Simulation summary

[rev-vdW-DF2] Hg2ZnSeTe2 [Imm2], at 3 GPa: volume per atom = 30.2 A^3/atom
[PBEsol] Ag2O7Sb2 [C2/m]: volume per atom = 14.9 A^3/atom
[r2SCAN] MgNZr3 [Pmmm], 12 GPa: volume per atom = 17.3 A^3/atom
[MACE-MPA-0 (machine-learned potential)] A15 AuV3 [Pm-3n], (001)-plane biaxial strain: +1.2%: volume per atom = 14.8 A^3/atom; vs experimental value: unstrained AuV3 (Pm-3m): volume 15.57 Å³/atom (diffraction)
[MS-PBEl] MgSc2Pd3 [P4/mmm], at 10 GPa: volume per atom = 16.1 A^3/atom
[rVV10] AuTi2 [I4/mmm]: volume per atom = 17.5 A^3/atom
[optB88-vdW] Cd2K2SSe2 [C2/m]: volume per atom = 29.8 A^3/atom
[SevenNet-l3i5+D3(BJ) (machine-learned potential)] LiRuF6 [P312], -1.2% biaxial strain in the (0001) plane: volume per atom = 11.8 A^3/atom
[r2SCAN] AlGaIn2P2Sb2 [Pm]: volume per atom = 27.2 A^3/atom
[r2SCAN+rVV10] O3SnZn [C2/m]: volume per atom = 12.2 A^3/atom
[r2SCAN] AlAsGaP [R3m], -1% axial strain in the [0001] direction: volume per atom = 21.4 A^3/atom
[LDA] Mg4OTe3 [P-43m]: volume per atom = 25.1 A^3/atom
[MACE-MPA-0 (machine-learned potential)] SnTi5 [Cmmm]: volume per atom = 17.8 A^3/atom
[r2SCAN+rVV10] NiAuTe [P4/nmm]: volume per atom = 18.2 A^3/atom
[SG4] wurtzite BeO [P63mc]: volume per atom = 6.9 A^3/atom; vs experimental value: volume 6.90 Å³/atom (diffraction)
[r2SCAN+rVV10] TiAuNiAl [F-43m]: volume per atom = 14.4 A^3/atom
[r2SCAN] Al2WZn [I-4m2], (001)-plane biaxial strain: -2%: volume per atom = 14.1 A^3/atom
[SevenNet-l3i5+D3(BJ) (machine-learned potential)] MgCdHg3S5 [R3m]: volume per atom = 25.1 A^3/atom
[Stillinger-Weber (force field)] Cd5S2Se3 [R3m]: volume per atom = 26.5 A^3/atom
[MACE-MPA-0 (machine-learned potential)] BeTe2Zn [R3m]: volume per atom = 26.3 A^3/atom
[LDA] Al2NiSc [Cmcm]: volume per atom = 15.1 A^3/atom
[LDA] Mn2AsPSe8 [P-1]: volume per atom = 20.3 A^3/atom
[PET-OMAD-S (machine-learned potential)] CHfTeZr [P-6m2]: volume per atom = 17.4 A^3/atom
[TM] As5GaIn4 [R3m]: volume per atom = 27.0 A^3/atom